DFT results

r²SCAN+rVV10 gives ClF [P21/c] a computed band gap of 2.4 eV.
an optimally tuned hybrid with spin-orbit coupling gives tetragonal Ba2ZrTiO6 [P4mm] a computed band gap of 4.4 eV. Experiment gives Ba2ZrTiO6 (alloy, Pm-3m) a band gap of 3.3 eV (diffuse reflectance).
HSE06 predicts that triclinic CdMo3S4 [P1] has a computed band gap of 1.5 eV.
r²SCAN+rVV10 predicts that trigonal ScAlN2 [P3m1] has a computed band gap of 3.6 eV.
an optimally tuned hybrid with spin-orbit coupling gives orthorhombic CdTeO3 (cadmium tellurite) [Pnma] a computed band gap of 4.5 eV. In experiments on CdTeO3 (phase not stated), the band gap is 3.9 eV (direct).
HSE06 gives orthorhombic ZnSbAs [Pna21] a computed band gap of 0.9 eV.
r²SCAN+D4 gives orthorhombic LaSI (lanthanum sulfide iodide) [Pmmn] a computed band gap of 3.2 eV.
r2SCAN predicts that cubic RhOF [F-43m] has a computed band gap of 1.5 eV.